## CrSi2-type tantalum digermanide
vdW-DF3-opt2 results
cell volume per atom: 16.1 A^3/atom
measured: volume 15.79 Å³/atom (diffraction)